Na₂CuAsS₄ (space group I4̄2m, tetragonal) by MACE-MPA-0 (machine-learned potential) (remark: without LO-TO splitting) -> highest zone-center phonon frequency 327 cm-1
PdNi₅ (space group Cmmm, orthorhombic) by DFT-r2SCAN (remark: without LO-TO splitting) -> highest zone-center phonon frequency 281 cm-1
ZrS2 (space group R-3m), +1% biaxial strain in the (0001) plane by HSE06+D3(BJ) (remark: without LO-TO splitting) -> highest zone-center phonon frequency 364 cm-1; vs experiment: unstrained ZrS2 (1T trigonal (phase I), P-3m1): highest zone-centre phonon = 332.7 cm⁻¹ (powder, Raman scattering)
CaAgSbO₄ (space group I4̄, tetragonal), lattice fixed to that of CaAgAsO₄ by DFT-r2SCAN (remark: without LO-TO splitting) -> highest zone-center phonon frequency 751 cm-1
Pt₂B (space group P6₃/mmc, hexagonal) by DFT-HSE06 (remark: without LO-TO splitting) -> highest zone-center phonon frequency 538 cm-1
Mg₂PdH₄ (space group I4/mmm, tetragonal) by PET-MAD-S 1.6 (machine-learned potential) (remark: without LO-TO splitting) -> highest zone-center phonon frequency 2075 cm-1
La₂RhNiB₂N₂ (space group P4̄m2, tetragonal) by SevenNet-0 (machine-learned potential) (remark: without LO-TO splitting) -> highest zone-center phonon frequency 1022 cm-1
InGeSbS (space group P3m1), on the lattice of InGeAsS by rev-vdW-DF2 (remark: without LO-TO splitting) -> highest zone-center phonon frequency 278 cm-1
NaSrSb (space group F-43m), on the lattice of NaSrAs by DFT-PBEsol (remark: without LO-TO splitting) -> highest zone-center phonon frequency 183 cm-1
MgSc2Cd (space group P4/mmm) by PET-OMat-S (machine-learned potential) (remark: without LO-TO splitting) -> highest zone-center phonon frequency 262 cm-1
ZnTl₂SnP₄ (space group I4̄2m, tetragonal) by DFT-r2SCAN (remark: without LO-TO splitting) -> highest zone-center phonon frequency 330 cm-1
Ag₂TlBSe₄ (space group I4̄, tetragonal) by DFT-PBEsol (remark: without LO-TO splitting) -> highest zone-center phonon frequency 531 cm-1
TiW₄ (space group R3̄m, rhombohedral), lattice fixed to that of TiTa₄ by DFT-HSE06 (remark: without LO-TO splitting) -> highest zone-center phonon frequency 235 cm-1
Al₂TeS (space group R3m, rhombohedral), lattice fixed to that of Ga₂TeS by DFT-PBEsol (remark: without LO-TO splitting) -> highest zone-center phonon frequency 320 cm-1
barium orthostannate (space group Pbam, orthorhombic) by DFT-HSE06 (remark: without LO-TO splitting) -> highest zone-center phonon frequency 594 cm-1
Nb₂ReZn (space group P4/mmm, tetragonal) by BLYP (remark: without LO-TO splitting) -> highest zone-center phonon frequency 211 cm-1